At the DFT-PBEsol level, In$_2$Si$_2$O$_7$ in P2$_1$/m, No. 11 (-0.75% uniaxial strain along [100]) shows an effective mass of electrons of 0.32 m_e.
At the vdW-DF-cx level, In$_3$BN$_2$As$_2$ in Cm, No. 8 (remark: doubtful: it includes the strain energy of another functional's geometry) shows a ΔE$_f$ of -0.03 eV/atom.
According to hybrid DFT (HSE06), ScAlPAs in Cm, No. 8 has a photon energy at which the absorption coefficient reaches 10 μm⁻¹ of 1.724 eV, a R(589 nm) of 40.90 %, an optical constant n at 589 nm of 4.399, an imaginary refractive index (589 nm) of 0.789, an optical constant n at 193 nm of 1.772 and an imaginary refractive index (193 nm) of 2.385.
At the DFT (LDA) level, PtP in R-3m (remark: doubtful: it includes the strain energy of another functional's geometry) shows a ΔE$_f$ of -0.28 eV/atom.
According to rev-vdW-DF2, VS$_2$ in P6$_3$mc, No. 186 has an atomic volume of 16.9 Å³ per atom.
At the DFT-PBEsol level, CsLaZnF$_6$ in P312, No. 149 shows a theoretical band-gap energy of 5.24 eV.
At the MS-B86bl level, TiFe$_2$Si$_3$ in Cmmm, No. 65 shows a ΔE$_f$ of -0.20 eV/atom.
According to SevenNet-0 (machine-learned potential), Ti3Al in P63/mmc has an atomic volume of 16.6 Å³ per atom. When Ti3Al (P63/mmc) is measured, the volume is 16.72 Å³/atom (300 K, diffraction).